Task: estimate the PET-OMat-S (machine-learned potential) result for TiAuAg2 in P4/mmm.
Answer: minimum optical phonon frequency ω_min at the Γ point (imaginary modes negative) 108.7 cm^-1

Q: What does PBE give for rh-In2O3 (+3% biaxial (0001) strain at constant perpendicular cell length)?
A: The effective mass of electrons is 0.12 mₑ.
As measured, unstrained In2O3 (cubic, Ia-3) has an electron mass of 0.3 m_e.

Task: estimate the HSE06@PBE result for MgZn3O4 in P3m1.
Answer: calculated lowest direct bandgap 2.997 eV
In the lab, Mg0.25Zn0.75O (alloy, wurtzite, P63mc) shows a band gap of 3.8 eV (film, 300 K, optical absorption).

Task: estimate the PET-OMat-S (machine-learned potential) result for GeSi11 in P-4m2 ((001) in-plane biaxial strain of +1.2%).
Answer: strain energy E_s 2.951 meV per atom and average in-plane stress (σ_xx + σ_yy)/2 (tensile > 0) 1.899 GPa

Q: What does RPBE give for ordered Sc0.75In0.25N in Pm-3m?
A: The calculated E_g is 0.60 eV.

Task: estimate the PBE+D3(BJ) result for ordered FeSe0.5Te0.5 in P4/nmm (uniaxial [110] strain of +3%, laterally clamped).
Answer: electronic DOS in a window of about ±0.2 eV centered on the Fermi energy 0.758 states/eV per atom, spin polarization near E_F 21.01 %, largest on-site spin moment 1.882 Bohr magnetons, strain energy E_s 7.479 meV per atom and tension-positive uniaxial stress 4.080 GPa

Q: What does LDA give for ReRu9 in P-6m2?
A: The cell parameter a is 2.679 angstrom, the c is 21.12 angstrom, the density is 13.86 g/cm³, the average distance from each atom to its closest neighbor is 2.614 angstrom, the minimum distance from Re to its nearest neighbors is 2.639 angstrom and the first-shell Re bond distance (max.) is 2.679 angstrom.

Task: estimate the LDA result for HfSi3O8 in R3m.
Answer: density 2.820 g/cm³, average distance from each atom to its closest neighbor 1.622 angstrom, cell parameter a 5.381 angstrom, c 27.53 angstrom and Hf-site bond length averaged over the 4 nearest neighbours 1.882 angstrom

Task: estimate the rigid-ion Morse (force field) result for Zn2SiO4 phase II ((001) in-plane biaxial strain of +0.75%).
Answer: strain energy E_s 0.400 meV per atom and average in-plane stress (σ_xx + σ_yy)/2 (tensile > 0) 0.789 GPa

Q: What does PBEsol give for Fe2Co3Ni3 in P4mm?
A: The net magnetization is 1.49 Bohr magnetons per atom.

Q: What does SevenNet-l3i5 (machine-learned potential) give for MgZrO3 in Amm2?
A: The formation enthalpy is -2.70 eV/atom.

Q: What does r²SCAN give for AuAg3In in R3m ((0001) in-plane biaxial strain of -1.5%)?
A: The ε_⊥ (normal to the (0001) plane) is 1.886 %.

Task: estimate the PBE result for InGaSb2 in P3m1 (+3% shear strain between [11-20] and [1-100]).
Answer: strain energy E_s 2.052 meV per atom and σ_shear 0.648 GPa

Task: estimate the revPBE+D3 result for Cu2NF in P-4m2 (P = 15 GPa).
Answer: atomic volume 10.4 Å³/atom

Task: estimate the PET-OMat-S (machine-learned potential) result for FeCo4Ni3 in P-4m2.
Answer: G_H 92.52 GPa, Young's modulus (Voigt–Reuss–Hill average) 237.3 GPa, elastic constant C11 254.2 GPa, elastic constant C12 135.6 GPa, elastic constant C13 153.1 GPa and elastic constant C33 246.8 GPa

Q: What does PBEsol give for SmRhIn5 in P4/mmm?
A: The density is 8.629 g/cm³, the average distance from each atom to its closest neighbor is 2.880 angstrom, the cell parameter a is 4.618 angstrom, the c is 7.466 angstrom and the Sm-site bond length averaged over the 12 nearest neighbours is 3.240 angstrom.
Experimentally, it has a = 4.614, c = 7.459 Å (single crystal, single-crystal X-ray diffraction).